compound  system  method  remark  result  experiment
a-InGaZnO4  O atom (bonded to 2 In, 1 Ga and 1 Zn; 3.03 Å from the defect) at interstitial H (charge -1; as a hydroxyl; nearest metals Ga at 2.2 Å, Zn at 2.3 Å, Ga at 2.7 Å, Ga at 2.7 Å and In at 3.0 Å)  HSE06 on r2SCAN geometries  such values missed their lab check; a learned potential made the glass; metals trap two of the electrons, and in HSE06 such forms are almost never as stable as charge +1  electric quadrupole coupling constant C_Q of the O-17 nucleus 1.90 MHz  -
ThCr2Si2-type SrCo2Si2  -  r2SCAN meta-GGA  -  unit-cell edge length a 3.904 angstrom; lattice parameter c 10.853 angstrom  a = 3.974 Å (powder X-ray diffraction)
Cu(acac) adsorbed on Al-terminated θ-CuAl2(001)  acac: acetylacetonate  optB88-vdW//rev-vdW-DF2  the same calculation in rev-vdW-DF2 missed its lab check; the surface itself rearranges  E_form using solid Cu and CH4, H2O and H2 gases as references 2.75 eV  -
amorphous SiO2 with 4.1 OH per nm²  reaction O-H* + MoO2Cl2 → O-MoO2Cl* + HCl at a full inhibitor layer of pinacolborane (bound by HBpin + H* → BC6H12O2* + H2; 2.8 per nm²), less one molecule per cell,, 1.45 nm² cell  r2SCAN+rVV10  one patch of a glass that a learned potential made; the slab has a lower form  Bader charge of the reacting O atom at the transition state -1.41 e; Bader charge of the reacting H atom at the transition state 0.50 e; Bader charge of the reacting Mo atom at the transition state 2.59 e; Bader charge of the reacting Cl atom at the transition state -0.54 e  -
the gas-phase dissociative electron attachment e⁻ + AsO(OH)2 → As(OH)2⁻ + O  -  CCSD(T)//ωB97X-D3(BJ)  not checked against measurements  minimum energy thermochemically required for the reaction at 0 K 2.82 eV  -
amorphous HfO2 with 6.7 OH per 100 Å² of surface  reaction O-H* + HfCpCl3 → O-Hf(C5H5)Cl2* + HCl (HfCpCl3 = trichloro(cyclopentadienyl)hafnium), 1.19 nm² supercell, gas pressure 10 Pa  transition-state theory on rev-vdW-DF2//r2SCAN+rVV10  this method missed its lab check on sticking probabilities; from a constrained structure, not a true saddle; one patch of a glass that a learned potential made; with estimated vibrations  log10[k(250 °C)/s⁻¹] for the adsorbed precursor state reacting 3.6  -
Si(100)-(2×1), with one OH and one H on each dimer, and every OH on the same side of the row  reaction O-H* + O-SiH2Cl* → (O)2SiH2* + HCl (later ligand exchange; following O-H* + SiH2Cl2 → O-SiH2Cl* + HCl; the grafted Si is bonded to one O of the surface), 1.18 nm² cell  transition-state theory on rev-vdW-DF2//r2SCAN+rVV10  r2SCAN+rVV10 missed its lab check on barriers  common logarithm of the reaction rate constant over the barrier (s⁻¹) at T = 100 °C -2.6; common logarithm of the reaction rate constant over the barrier (s⁻¹) at T = 200 °C 0.3; common logarithm of the reaction rate constant over the barrier (s⁻¹) at T = 300 °C 2.2; common logarithm of the reaction rate constant over the barrier (s⁻¹) at T = 400 °C 3.5  -
a free-standing (100) film of 8 cation layers cut from rock salt (Fm-3m) MgO  2×2 cell, with 5 H2O taken up on each face per 35 Å² cell  r2SCAN on r2SCAN+rVV10 geometries  not checked against measurements  energy relative to the bulk rock salt (Fm-3m) phase and free H2O at 0 K -125.8 meV per cation  -